Calculated properties

Task: estimate the PBEsol result for NbHfCN (P3m1).
Answer: elastic stiffness coefficient c13 143.5 GPa, elastic stiffness coefficient c33 593.6 GPa, elastic stiffness coefficient c44 125.0 GPa, direction-averaged Drude plasma frequency 3.395 eV, ω_p (basal plane) 2.787 eV and ω_p ∥ c 4.364 eV

Q: What does AM05 give for Cu5Ca (P6/mmm)?
A: The formation energy from the elements is -0.06 eV per atom.

Task: estimate the PBEsol on HSE06 bands with spin–orbit coupling result for T2-MgAl2C2 (P-3m1) (+1% uniaxial strain along [11-20]).
Answer: electron mobility averaged over all directions at 300 K 221.3 cm²/Vs, electron mobility along the stress direction at 300 K 287.9 cm²/Vs, mean electron mobility transverse to the applied stress at 300 K 188.1 cm²/Vs, hole mobility at 300 K averaged over x, y and z 57.23 cm²/Vs, longitudinal hole mobility μ_h (along the stress, T = 300 K) 17.81 cm²/Vs and mean transverse hole mobility μ_h (⊥ loading axis, T = 300 K) 76.93 cm²/Vs

Q: What does PBE give for strontium monosilicide (SrSi) (Cmcm) (in the BaSi lattice)?
A: The theoretical bandgap is 0.00 eV.

Task: estimate the PBEsol result for sodium auride (NaAu) (Fd-3m) (remark: doubtful).
Answer: e-ph coupling constant 0.355

Q: What does MS2 give for diamond-cubic germanium (Fd-3m) (under an applied pressure of 1.5 GPa)?
A: The theoretical minimum direct band gap is 0.660 eV.

Q: What does GFN1-xTB (tight binding) give for Sn7Ge (P-43m)?
A: The mean atomic volume is 32.7 Å^3/atom.

Q: What does PBE give for rock-salt HfN (Fm-3m) (at 1.5 GPa)?
A: The mean atomic volume is 11.6 Å^3/atom.
Experimentally, HfN (Fm-3m) at ambient pressure has a volume of 11.53 Å³/atom (diffraction).

Q: What does PBEsol give for PtGa3 (Pm-3n)?
A: The volumetric mass density is 10.81 g/cm^3, the average nearest-neighbour interatomic distance is 2.568 Å, the lattice parameter along the a axis is 4.989 Å and the mean distance between the gallium site and the 14 closest atoms is 2.899 Å.

Task: estimate the PBEsol result for B1 lead monotelluride (+1.5% equibiaxial strain in (001)).
Answer: lowest zone-centre optic mode frequency (negative when imaginary) 20.17 cm⁻¹

Task: estimate the WC result for Al2LaGe2 (P-3m1).
Answer: average DOS within approximately ±0.2 eV of the Fermi level 0.366 states/eV per atom

Task: estimate the HSE06@PBE result for LiF (Fm-3m).
Answer: theoretical minimum direct band gap 11.37 eV
Measurements on it find a band gap of 14.0 eV.

Task: estimate the PBEsol result for AlGa2P3 (P3m1) (remark: without LO-TO splitting).
Answer: highest-frequency Γ mode without LO–TO splitting 440 cm⁻¹

Task: estimate the PET-OMAD-S (machine-learned potential) result for HgCdTe2 (P3m1).
Answer: Hill shear modulus 11.69 GPa, Young's modulus (Voigt–Reuss–Hill average) 31.93 GPa, elastic stiffness coefficient c11 56.25 GPa, elastic stiffness coefficient c12 35.00 GPa, elastic stiffness coefficient c13 26.78 GPa and elastic stiffness coefficient c33 66.15 GPa

Task: estimate the PBEsol result for InAlO3 (R3m) (+2.4% biaxial strain in the (0001) plane).
Answer: mean atomic volume 11.2 Å^3/atom

Task: estimate the LDA result for rock salt sodium bromide (-1.5% equibiaxial strain in (110)).
Answer: theoretical bandgap 3.85 eV
When unstrained NaBr (rock-salt, Fm-3m) is measured, the band gap is 7.5 eV (approximate).